[hybrid DFT (HSE06)] Ge2SSe, sheet: calculated band gap = 1.39 eV
[DFT (r2SCAN)] selenium (Se) [C2/m, No. 12], at 6 GPa: volume = 21.0 Å³ per atom [experiment: Se (P21/c) at ambient pressure: volume 30.13 Å³/atom (diffraction)]
[TASK] gaspéite (nickel carbonate): net moment = 0.00 μB per atom
[revPBE+D3(BJ)] CsPbCl2Br [P4/mmm, No. 123], -1.2% biaxial strain in the (100) plane: calculated band gap = 1.93 eV [experiment: unstrained CsPbCl2Br (alloy, Pnma): band gap 2.88 eV]